First-principles data

trigonal CdZnTe2 [P3m1] was studied in Stillinger-Weber (force field), where its volume equals 31 Å^3/atom.

Within r2SCAN, W3MoTe3Se5 [Pm] is found to have a D(E) averaged from about 0.4 eV below to about 0.4 eV above EF of 0.233 states/eV per atom.

pyrochroite H2MnO2 was studied in LDA+U (remark: not the ground state), where its largest single-site spin moment (m_max) equals 4.644 Bohr magnetons. Measurements on it find an ordered moment of 4.95 μB (powder, for Mn, low-temperature magnetic structure determination).

A neutral As vacancy (next to 1 Al and 3 B) in Al4B2As3Sb3 [P3m1] (36-atom cell) was studied in PBE (remark: doubtful: the moment doesn't fit the electron count, so bands are partly filled on this k-mesh), where its total magnetic moment per cell equals 0.524 Bohr magnetons and its largest single-site spin moment (m_max) equals 0.131 Bohr magnetons.

Within PBE, a (100) slab of Sr4As2O (ca. 7 Å thick, in the ordered crystal's own setting, outermost Sr sites occupied by Ca) is found to have an average nearest-neighbor distance ⟨dNN⟩ of 2.743 Å, a height difference Δz between the highest and lowest atoms of 4.865 Å and a separation between a replacement atom and the closest atom in the rest of the thin film of 2.433 Å.

Within PET-OMat-S (machine-learned potential), the (11-20) rhombohedral Ru2RhCo2 surface [R3m] (slab thickness = 6.5 Å) is found to have a surface energy γ of 2.4 J m-2.

Within HSE06@PBE, orthorhombic Na2PtO2 [Immm] is found to have a calculated VBM–CBM gap of 3.1 eV.

Within PET-MAD-S 1.6 (machine-learned potential), the (10-10) Ti2AlC MAX phase surface [P63/mmc] (slab thickness = 13.3 Å) is found to have a surface energy γ of 2.8 J m-2.